Calculated properties

Compound, Space group, Case, observed, Functional, Remark, Result
PbSiGe2, R3m, -, -, DFT-PBEsol, -, density 6.067 g/cm³; mean distance to the nearest neighbour 2.484 Å; lattice constant a 4.168 Å; lattice constant c 20.77 Å; mean distance from the Pb site to its 4 nearest neighbours 2.665 Å
ScAlN₂, #8, -, -, PET-OMat-S (machine-learned potential), -, volume 12.3 Å³ per atom
ZnSiO3, C2/m, -, -, DFT-PBE, -, shortest distance from Zn to another atom 1.922 Å
MnNiSb, #216, same cell size and shape as MnPtSb, -, DFT-PBEsol, -, lowest optical phonon at the zone centre (negative if imaginary) 125.0 cm⁻¹
PbTi₂SnO₆, #123, at 3 GPa, -, SevenNet-l3i5 (machine-learned potential), without LO-TO splitting, highest zone-center phonon frequency 701 cm⁻¹
GeSi₅, #44, at 2 GPa, -, DFT-PBEsol, -, lowest optical phonon at the zone centre (negative if imaginary) 108.4 cm⁻¹
YAlO₃, #167, -, -, GW (G₀W₀@PBE), -, calculated band gap 7.15 eV
half-Heusler TiPtGe, F-43m, +0.5% biaxial strain in the (111) plane, -, PET-MAD-S 1.6 (machine-learned potential), -, volume 17.7 Å³ per atom
KScZr2O6, Amm2, on the lattice of KScTi2O6, -, DFT (r2SCAN), -, mean distance to the nearest neighbour 2.002 Å; mean distance from the Zr site to its 6 nearest neighbours 1.989 Å
LaCo₂As₂, #139, -1.5% isotropic strain within the (001) plane, "unstrained LaCo2As2 (I4/mmm): a = 4.044, c = 10.52 Å (298 K, diffraction)", DFT-PBEsol, -, lattice constant a 3.966 Å; lattice constant c 10.57 Å; density 8.121 g/cm³; mean distance to the nearest neighbour 2.478 Å; shortest distance from As to its first shell of neighbours 2.306 Å; longest distance from As to its first shell of neighbours 2.306 Å
Hf₂W, #65, -, -, PET-MAD-S 1.6 (machine-learned potential), -, volume 19.7 Å³ per atom
Hf₃SiO₈, #12, +2% isotropic strain within the (010) plane, -, HSE06@PBE, -, calculated band gap 4.49 eV